Q: What does SevenNet-l3i5 (machine-learned potential) give for Hf2GeN (P63/mmc)?
A: The lowest optical phonon at the zone centre (negative if imaginary) is 49.42 cm⁻¹.

Task: estimate the SevenNet-0 (machine-learned potential) result for Cd4SnSiO8 (P2/m).
Answer: volume 12 Å³ per atom

Task: estimate the PBEsol result for BaCu2VS4 (I222).
Answer: density of states within about 0.4 eV of the Fermi level 0.331 states/eV per atom, spin polarisation near the Fermi level 89.65 %, highest zone-centre vibration of the computed cell 420.4 cm⁻¹ and largest spin moment on one atom 0.896 μB

Task: estimate the HSE12+SOC result for In4Ga3P2As5 (R3m).
Answer: calculated smallest direct gap 0.574 eV

Task: estimate the PBEsol result for BaMnGa2Ge (P4/mmm) ((100)-plane biaxial strain: +1.2%).
Answer: lowest optical phonon at the zone centre (negative if imaginary) 98.01 cm⁻¹

Q: What does LDA give for Y3ZnHgIn (I4/mmm)?
A: The density of states within about 0.4 eV of the Fermi level is 0.816 states/eV per atom.

Q: What does PBEsol give for Ag2Pt5 (I4/mmm)?
A: The volume is 15 Å³ per atom.

Q: What does MACE-MPA-0 (machine-learned potential) give for ScZn2 (P6/mmm)?
A: The volume is 18 Å³ per atom.

In experiments on unstrained Li2CdSnS4 (orthorhombic, Pmn21), the band gap is 3.26 eV.
Task: estimate the RS-DDH result for Li2CdSnS4 (I-42m) ((001)-plane biaxial strain: +3%).
Answer: calculated band gap 3.2 eV

Task: estimate the PET-MAD-S 1.6 (machine-learned potential) result for Ag8SF6 (R-3) ((10-10)-plane biaxial strain: +0.5%) (remark: without LO-TO splitting).
Answer: top optical phonon 347 cm⁻¹

Task: estimate the LDA result for Mo2Pd5Ir (Amm2).
Answer: calculated band gap 0.0 eV

Task: estimate the PET-OMAD-S (machine-learned potential) result for In2GaPSb2 (I-4m2).
Answer: elastic constant C44 32.51 GPa, Poisson's ratio (Hill average) 0.289, Vickers hardness (empirical estimate) 3.720 GPa, longitudinal speed of sound in a polycrystal 3.914 km/s, transverse speed of sound in a polycrystal 2.133 km/s and elastic Debye temperature 229.7 K

Task: estimate the SOGGA result for AuGaTe2 (I-42d).
Answer: lowest optical phonon at the zone centre (negative if imaginary) 23.63 cm⁻¹

Q: What does PBEsol give for Mg3MnSe2Te2 (R3m) (remark: not the ground state; without LO-TO splitting)?
A: The top optical phonon is 309 cm⁻¹.

Q: What does HSE06 give for Ca2Ga4Se5S3 (P1) (remark: doubtful: it includes the strain energy of another functional's geometry)?
A: The energy of mixing from CaGa2S4 and CaGa2Se4 in the Cccm structure is 7.066 meV/atom.

Q: What does HSE06 give for Ta2MoPd (Fm-3m) (at the lattice parameters of Hf2MoPd)?
A: The calculated band gap is 0.0 eV.

Task: estimate the r2SCAN result for GaAl3P2Sb2 (P-4m2) (under uniaxial strain of +1% in the [001] direction).
Answer: volume 25 Å³ per atom

Task: estimate the PET-MAD-S 1.6 (machine-learned potential) result for TiAl2Si (Cmcm) (remark: without LO-TO splitting).
Answer: top optical phonon 418 cm⁻¹

Q: What does r2SCAN+D3(BJ)-ATM give for Cu2In (R3m)?
A: The Drude plasma energy (mean over directions) is 7.968 eV, the Drude plasma energy (in the basal plane) is 7.767 eV, the Drude plasma energy (along c) is 8.354 eV, the resistivity times mean free path, ρλ (mean over directions) is 9.015 10⁻¹⁶ Ω m², the resistivity times mean free path, ρλ (in the basal plane) is 9.136 10⁻¹⁶ Ω m² and the resistivity times mean free path, ρλ (along c) is 8.784 10⁻¹⁶ Ω m².

Task: estimate the HSE12 result for Pb3CdSSe3 (Imm2) (+0.5% biaxial strain in the (001) plane).
Answer: calculated band gap 1.6 eV

Task: estimate the PET-OMAD-S (machine-learned potential) result for AgInGa4S4Se4 (P-42m).
Answer: lowest optical phonon at the zone centre (negative if imaginary) 21.79 cm⁻¹

Q: What does GAM give for BaSrZnF6 (Imm2)?
A: The hole mass (harmonic mean over directions) is 4.534 m_e.

Task: estimate the LDA result for AlSiSe (R-3m).
Answer: lowest optical phonon at the zone centre (negative if imaginary) 53.90 cm⁻¹

In the lab, unstrained FeSi (cubic B20, P213) shows a highest zone-centre phonon of 436 cm⁻¹ (Raman scattering).
Task: estimate the HISS result for CsCl-type FeSi ((001)-plane biaxial strain: +1%) (remark: without LO-TO splitting).
Answer: top optical phonon 328 cm⁻¹

Task: estimate the HSE06 result for Mg2AlIn3O8 (R-3m).
Answer: calculated band gap 3.8 eV

Q: What does TASK give for Cd4ZnTe5 (R3m)?
A: The mean electron mass is 0.14 electron masses.

Task: estimate the r2SCAN result for B2Al2P3As (P3m1).
Answer: energy of formation -0.3 eV per atom

Q: What does rVV10 give for ZrSnBr8 (P2)?
A: The bulk modulus is 15 GPa.

Q: What does r2SCAN+D3(BJ) give for K2NaSc3Se6 (Cm) (remark: doubtful: it includes the strain energy of another functional's geometry)?
A: The energy of mixing from KScSe2 and NaScSe2 in the R3m structure is 12.07 meV/atom.

Task: estimate the WC result for Zr2N2Te (P63/mmc).
Answer: density of states within about 0.2 eV of the Fermi level 0.116 states/eV per atom

Task: estimate the PBEsol result for LuSbO4 (C2/c).
Answer: shear modulus (Hill average) 81.37 GPa, Young's modulus (Hill average) 208.8 GPa, highest zone-centre vibration of the computed cell 718.3 cm⁻¹, Poisson's ratio (Hill average) 0.283, longitudinal speed of sound in a polycrystal 5.667 km/s and transverse speed of sound in a polycrystal 3.116 km/s

Q: What does PBEsol give for Ti3Ta3C4N2 (P4mm)?
A: The energy of formation is -1.1 eV per atom.